First-principles data

compound; space group; theory; SOC-corrected r2SCAN band gap [eV]; measured
Rb3AuSi4; Pmmn; r²SCAN + SOC; 0.93; -
K2Cd2SnTe4; C2/m; r²SCAN + SOC; 1.13; -
Mg2Ga2Se4S; P-3m1; r²SCAN + SOC; 1.05; -
NaBrF2; P6_3/mmc; r²SCAN + SOC; 1.81; -
AgGa2Te3I; Cm; r²SCAN + SOC; 0.78; -
Li2AlRhO4; C2/m; r²SCAN + SOC; 2.02; -
Sr4CaAu2O8; I4/mmm; r²SCAN + SOC; 1.59; -
NaScTe2; R-3m; r²SCAN + SOC; 0.67; band gap = 1.2 eV (powder, optical absorption)
C16H12Cl2HgN4O2; P-1; r²SCAN + SOC; 2.17; -
Li16Ta2ON8; R-3; r²SCAN + SOC; 3.94; -
CeAg2ZnF8; P-1; r²SCAN + SOC; 0.49; -
RbMgBe3F9; P-6c2; r²SCAN + SOC; 8.16; -
RbNbB2O6; Pmn2_1; r²SCAN + SOC; 3.82; -
Tl2PdBr3F; Amm2; r²SCAN + SOC; 0.78; -
C6H8Cl2O4Pb2; P2_1/c; r²SCAN + SOC; 3.68; -
TiV2O7; Pa-3; r²SCAN + SOC; 2.40; -